Simulation summary

We ran PBEsol+DMFT on NiAl3 (Pmmm) and found that its calculated bandgap energy is 0.00 eV. Experiment gives NiAl3 (Pnma) a band gap of 0 eV (metallic, no gap).
When Ta2Sn3Se10 (P-3m1) is calculated with vdW-DF3-opt1, the calculated bandgap energy is 0.00 eV.
We ran HSE06 on NbNi₂Si₂Ta (Pmn2₁, no. 31) and found that its calculated bandgap energy is 0.00 eV.
We ran AM05 on Pb₅S₅SeSn (Pm, no. 6) (remark: doubtful: the gap is so narrow that the bands may be crossed or inverted) and found that its calculated bandgap energy is 0.11 eV.
When Cu₃TaZr₂ (P4/mmm, no. 123) is calculated with rev-vdW-DF2, the calculated bandgap energy is 0.00 eV.
When InSeO3H (P-1) (on the lattice of InSeO3F) is calculated with B1WC, the calculated bandgap energy is 3.62 eV.
We ran rVV10 on C₈H₆Te₂ (P2₁/c, no. 14) (P = 2 GPa) and found that its calculated bandgap energy is 1.40 eV.
When In3AlSbP2As (Ima2) (-1% biaxial strain in the (001) plane) is calculated with HSE06, the calculated bandgap energy is 0.73 eV.
We ran PBEsol on MoPdTaTi (P4mm, no. 99) and found that its calculated bandgap energy is 0.00 eV.
When ethenetetracarbonitrile (P2₁/c, no. 14) (P = 2 GPa) is calculated with HSE06+D3, the calculated bandgap energy is 2.98 eV.
We ran r²SCAN on chalcopyrite CdSnP2 (I-42d) and found that its calculated bandgap energy is 0.79 eV. When it is measured, the band gap is 1.17 eV (chalcopyrite, direct, lowest interband transition A).
We ran r²SCAN on LaN₄Sr₅ (C2/m, no. 12) (under biaxial strain of +0.5% in the (100) plane) and found that its calculated bandgap energy is 0.00 eV.
We ran N12-SX on CoTa₇ (Pm3̄, no. 200) and found that its calculated bandgap energy is 0.00 eV.
We ran HISS on Fe₈MnNiPd₂ (Pmm2, no. 25) (+1.2% [001] uniaxial strain) and found that its calculated bandgap energy is 0.00 eV.
When InSn₂Te₄ (P2/m, no. 10) is calculated with HISS, the calculated bandgap energy is 0.00 eV.
When CN₅NbTaW₄ (Pm, no. 6) is calculated with optB88-vdW, the calculated bandgap energy is 0.00 eV.
We ran MS-PBEl on Te₄Zr₅ (I4/m, no. 87) (+1% [100] uniaxial strain) and found that its calculated bandgap energy is 0.00 eV.
When PbGeSi4N8 (I-4) is calculated with HSE06, the calculated bandgap energy is 3.38 eV.
We ran PBEsol on CHf₂N (P4/nmm, no. 129) and found that its calculated bandgap energy is 0.00 eV.
We ran DD-r²SCANH on BaMg2Si2O7 (C2/c) (-2% uniaxial strain along [100]) and found that its calculated bandgap energy is 8.66 eV.
When Ag₃Ba₂O₆Y (P4/mmm, no. 123) is calculated with PBEsol, the calculated bandgap energy is 0.00 eV.
When BiIn₂LaO₆ (Pmn2₁, no. 31) (under biaxial strain of +1% in the (010) plane) is calculated with HSE06, the calculated bandgap energy is 4.06 eV.
When TaSe2 (R-3m) (-1.6% biaxial strain in the (0001) plane) is calculated with r²SCAN+D3(BJ), the calculated bandgap energy is 0.00 eV. In experiments on unstrained TaSe2 (P63/mmc), the band gap is 0 eV (a metal, no gap).
When Al₂GaIn₃P₆ (C222, no. 21) is calculated with HSE06, the calculated bandgap energy is 2.28 eV.